Computed values

GaN3Sc2 (Immm, no. 71) by HSE => calculated band gap 2.0 eV
BiGaN2 (R-3m, no. 166) by GGA-PBEsol => calculated band gap 0.0 eV
Al2C2Nb3Zr (P3m1, no. 156), pressurized to 6 GPa by DFT-LDA => calculated band gap 0.0 eV
AlBiS3 (R3c, no. 161), pressurized to 0.5 GPa by HSE => calculated band gap 2.0 eV
α-Zn3P2 (P42/nmc), +1.6% biaxial strain in the (001) plane, other dimensions held by PBE+D3(BJ) => calculated band gap 0.3 eV [measured: unstrained Zn3P2 (tetragonal, P42/nmc): band gap 1.5 eV (direct)]
AlNO4 (P3221, no. 154) by PBE0@PBE => calculated band gap 8.5 eV
ordered Al0.5In1.5O3 (R3, no. 146), R3 site ordering, fraction of unlike pairs = 50% by DFT-LDA => calculated band gap 1.9 eV
ZrSn3S8, sheet, -2.4% biaxial strain in its plane by HSE => calculated band gap 1.6 eV
GeHfN2 (C2/m, no. 12) by GGA-PBEsol => calculated band gap 0.0 eV
BaCaZr2O6 (Amm2) by r²SCAN => calculated band gap 3.9 eV
MnO4W (Cmmm, no. 65), NM calculation by revPBE => calculated band gap 0.0 eV
Al4PAs2Sb (Pmm2), +1% uniaxial strain along [001], other dimensions held by PBE+D3(BJ) => calculated band gap 0.9 eV
AsGaInN (P3m1, no. 156), under biaxial strain of +2% in the (0001) plane by GGA-PBEsol => calculated band gap 0.0 eV
ordered In0.125Ga0.875Se (P3m1, no. 156), under biaxial strain of -3% in the (0001) plane by PBE+D3(BJ) => calculated band gap 1.2 eV
LaGaAs (I-4m2) by GGA-PBEsol => calculated band gap 0.0 eV
AlCaLaO4 (I4mm, no. 107) by GGA-PBE => calculated band gap 3.1 eV
hcp Ag, under biaxial strain of -0.75% in the (11-20) plane by r²SCAN => calculated band gap 0.0 eV [measured: unstrained Ag (Fm-3m): band gap 0 eV (a metal, no gap)]
ordered Sn0.375Ge0.625 (P3m1, no. 156), under biaxial strain of -1% in the (0001) plane by PBEsol0 (remark: doubtful: the step to a band edge, which was taken from another method's bands, may not hold here) => calculated band gap 0.0 eV
ordered InSe0.5S0.5 (R3m, no. 160), [1-100]–[0001] shear strain: +2.25% by WC => calculated band gap 0.4 eV
Li4H3O3I (P21/m), on the lattice of Li4H3O3Br by PBE+D3(BJ) => calculated band gap 4.6 eV
NiPdPt2 (Pmmm, no. 47), uniaxial strain ∥ [010]: -2.4% by DFT-LDA => calculated band gap 0.0 eV
Cd2GeSiO6 (R3), +2.4% uniaxial strain along [0001], other dimensions held by DFT-LDA => calculated band gap 1.8 eV
B4 OZn, [11-20]–[0001] shear strain: +3% by GW (G₀W₀@PBE) => calculated band gap 2.1 eV [measured: unstrained OZn (P63mc): band gap 3.2 eV (300 K)]
ordered In0.5Ga0.5Se (R3m, no. 160) by GW (G₀W₀@PBE) => calculated band gap 1.1 eV
CoRh (P3m1, no. 156) by GGA-PBE => calculated band gap 0.0 eV
CoIr2Si6 (P-3m1), -1% uniaxial strain along [1-100] by GGA-PBE => calculated band gap 0.0 eV
S3W (Imma, no. 74), under biaxial strain of +1% in the (010) plane by GGA-PBEsol => calculated band gap 0.0 eV
BaCaNb2O6 (P4/mmm) by rSCAN => calculated band gap 0.0 eV
AlBN2 (P-62m) by r2SCAN+rVV10 => calculated band gap 3.1 eV
Al4P2AsSb (P-42m) by PBE+D3 => calculated band gap 0.6 eV
ordered ZnS0.5Se0.5 (P3m1, no. 156), uniaxial strain ∥ [11-20]: -0.75% by WC => calculated band gap 1.2 eV
Al2N5Sc2Y (R3m, no. 160), pressurized to 3 GPa by GGA-PBEsol => calculated band gap 0.3 eV